Simulation summary

## molybdenum rhenium telluride MoReTe₄ (No. 187), at 1 gigapascals
rVV10 results
net spin moment: 0.09 μ_B/atom

## barium lanthanum manganese oxide Ba₂La₂MnO₆ (No. 139)
PW91 results
net spin moment: 0.37 μ_B/atom

## Fe₃In₂ intermetallic (No. 166)
SCAN results
net spin moment: 1.46 μ_B/atom

## Fe₂CoNi₉ intermetallic (No. 65)
DFT-PBEsol results
net spin moment: 1.09 μ_B/atom

## yttrium nickel carbide Y₃Ni₁₃C₂ (No. 191)
DFT-PBE results
net spin moment: 0.11 μ_B/atom

## copper chromium gallium oxide Cu₂Cr₃GaO₈ (No. 166)
PBE+U results
net spin moment: 0.50 μ_B/atom

## manganese zinc telluride MnZnTe₂ (No. 115)
revPBE results
net spin moment: 0.00 μ_B/atom

## CdV₂P₄O₁₄ (No. 2)
PBE0 results
net spin moment: 0.19 μ_B/atom

## Nb2CuCo (P4/mmm)
DFT-r2SCAN results
net spin moment: 0.00 μ_B/atom

## erbium orthoniobate (ErNbO₄) (No. 119)
DFT-PBE results
net spin moment: 0.50 μ_B/atom

## chromium molybdenum carbide CrMoC₂ (No. 123), fixed CrTaC₂ cell
DFT-PBE results
net spin moment: 0.50 μ_B/atom

## lithium vanadium oxide LiV₂O₅ (No. 59)
DFT-r2SCAN results
net spin moment: 0.12 μ_B/atom

## TaVSn₂S₆TeSe (No. 156), (0001) in-plane biaxial strain of +0.8%
rVV10 results
net spin moment: 0.10 μ_B/atom

## CaMn2Ta2O9 (Cmc21)
DFT-r2SCAN results
net spin moment: 0.57 μ_B/atom

## cobalt dichloride (CoCl₂), two-dimensional structure, +1.2% in-plane biaxial strain
DFT-r2SCAN results
net spin moment: 1.00 μ_B/atom

## manganese disulphide (MnS₂) (No. 58), (001) in-plane biaxial strain of +3%
RPBE results
net spin moment: 0.00 μ_B/atom

## manganese lead oxide MnPbO₄ (No. 65), fixed MnSnO₄ cell
DFT-HSE06 results
net spin moment: 0.50 μ_B/atom

## CrCuHgZn (P4mm), at 8 GPa
DFT-PBEsol results
net spin moment: 0.82 μ_B/atom

## titanium bismuth aluminum oxide TiBiAl₂O₆ (No. 146), fixed TiBiFe₂O₆ cell
HSEsol results
net spin moment: 0.10 μ_B/atom

## Sr₂RhO₂S₂ (No. 44), uniaxially strained by +1.5% along [001]
DFT-PBE results
net spin moment: 0.12 μ_B/atom

## FePtPd intermetallic (No. 44)
PBE+rVV10L results
net spin moment: 1.22 μ_B/atom

## NiPd intermetallic (No. 123), P4/mmm ordering, 22% unlike pairs
DFT-PBEsol results
net spin moment: 0.45 μ_B/atom

## Sr2NiMoO6 (I4/m), +3% uniaxial strain along [100]
DFT-r2SCAN results
net spin moment: 0.20 μ_B/atom

## potassium magnesium nickel germanide K₂MgNi₄Ge₃ (No. 139)
DFT-PBE results
net spin moment: 0.00 μ_B/atom

## iron palladium (FePd) (No. 166)
DFT-PBE results
net spin moment: 1.58 μ_B/atom
lab value: FePd (alloy, Fm-3m): saturation moment per atom = 1.685 μB (magnetic induction)

## antiperovskite MgCo₃C
TPSS results
net spin moment: 0.22 μ_B/atom

## FeCoB2 (Pmn21)
r²SCAN+rVV10 results
net spin moment: 0.30 μ_B/atom

## sodium strontium vanadium oxide NaSr₃VO₆ (No. 167)
DFT-r2SCAN results
net spin moment: 0.00 μ_B/atom

## WMn intermetallic (No. 65), applied [100]–[001] shear of +1.12%
DFT (LDA) results
net spin moment: 0.57 μ_B/atom

## barium ferroniobate (Ba₂FeNbO₆) (No. 123), (110) in-plane biaxial strain of -3%
r²SCAN+rVV10 results
remark: not the ground state
net spin moment: 0.47 μ_B/atom

## manganese molybdenum nitride MnMoN₂ (No. 187)
DFT-PBEsol results
net spin moment: 0.00 μ_B/atom

## Cr2ZrTiN4 (Pmm2)
rSCAN results
remark: doubtful
net spin moment: 0.54 μ_B/atom